formula & symmetry & case & theory & average volume per atom [A^3/atom] & expt. \\
\hline
TaGeW2Si2 & Amm2, No. 38 & pressurized to 10 GPa & PET-OMat-S (machine-learned potential) & 15 & - \\
U3RuRh2Sn3 & P-6 & - & PBEsol & 20 & - \\
Li6UO6 (hexalithium uranate) & R-3m, No. 166 & - & r2SCAN & 11 & volume = 11.35 Å³/atom (diffraction) \\
FeGaO3 (gallium ferrite) & P6_3/mmc, No. 194 & - & r2SCAN & 10 & - \\
Rb2GeBr2I2 & I4/mmm & +2% biaxial strain in the (001) plane & LAK & 42 & - \\
W2Ru7Co & P3m1, No. 156 & - & PET-OMat-S (machine-learned potential) & 14 & - \\
Rh5Cu3 & Cmmm & - & r2SCAN & 13 & - \\
Li4LuSc3Te8 & C2/m, No. 12 & - & HSE06 & 26 & - \\